First-principles data

BaS2O (Aea2, #41) by DFT-PBEsol => formation energy -1.12 eV/atom
ordered Hf0.5Ti0.5Ni (P21/m, #11) by mBEEF (remark: doubtful: it includes the strain energy of another functional's geometry) => formation energy -0.50 eV/atom
SmRh2Ge2 (I4/mmm, #139) by DFT-PBEsol => formation energy -0.89 eV/atom
Co3IrAl3Ga (Pmmm, #47) by DFT-PBEsol => formation energy -0.61 eV/atom
Co9B2CSn3 (P-3m1, #164) by DFT-PBEsol => formation energy -0.16 eV/atom
AgAl (P4/mmm, #123) by MACE-MPA-0 (machine-learned potential) => formation energy -0.02 eV/atom
Ca2TiPb3O10 (P-1) by MACE-MPA-0+D3(BJ) (machine-learned potential) => formation energy -2.02 eV/atom
In4B4P2Sb5As (Fmm2, #42) by DFT (LDA) (remark: doubtful: it includes the strain energy of another functional's geometry) => formation energy 0.27 eV/atom
potassium hexafluoronickelate(IV) (Fm-3m, #225) by r2SCAN+rVV10 => formation energy -2.53 eV/atom; vs lab value: formation enthalpy = -1963 kJ/mol, or -2.261 eV per atom (at 298 K, by solution calorimetry)
ordered Zr2Ni4Al0.5Ga0.5Sb (C2/m, #12) by optPBE-vdW (remark: doubtful: it includes the strain energy of another functional's geometry) => formation energy -0.57 eV/atom
SiBi3O7 (C2221, #20) by DFT-r2SCAN => formation energy -1.57 eV/atom
LaYSi2O7 (C2, #5) by BEEF-vdW => formation energy -3.29 eV/atom
ordered InAs0.4Sb0.6 (Cm, #8) by DFT-PBEsol => formation energy -0.11 eV/atom
Y6Ni6Al2Ga (Immm, #71) by BEEF-vdW (remark: doubtful: it includes the strain energy of another functional's geometry) => formation energy -0.56 eV/atom
Pt3ZnPbSb (Amm2, #38) by DFT-PBEsol => formation energy -0.32 eV/atom
ordered Zr1.5Ti0.5CoNiGe2 (Pm, #6) by PET-OMat-S (machine-learned potential) => formation energy -0.71 eV/atom
Ti6Co5Cu (Immm, #71) by DFT-r2SCAN => formation energy -0.36 eV/atom
K2CdGeSe3S (Cm, #8) by DFT-HSE06 => formation energy -0.91 eV/atom
Sc3RhNi2Si3 (Amm2, #38) by PET-OMat-S (machine-learned potential) => formation energy -0.90 eV/atom
La2Pt3AgSi4 (P-4m2, #115) by DFT-PBEsol => formation energy -1.02 eV/atom
ordered Co3Si1.5Ge0.5 (Cm, #8) by DFT-PBEsol => formation energy -0.39 eV/atom
BaSr2CrF8 (P-1, #2) by DFT-HSE06 => formation energy -3.71 eV/atom
YbCu2Si2 (I4/mmm, #139) by DFT (LDA) (remark: doubtful: it includes the strain energy of another functional's geometry) => formation energy -0.54 eV/atom
TiHfTaSe6 (Cm, #8), isolated sheet, 1L by rVV10 => formation energy -0.91 eV/atom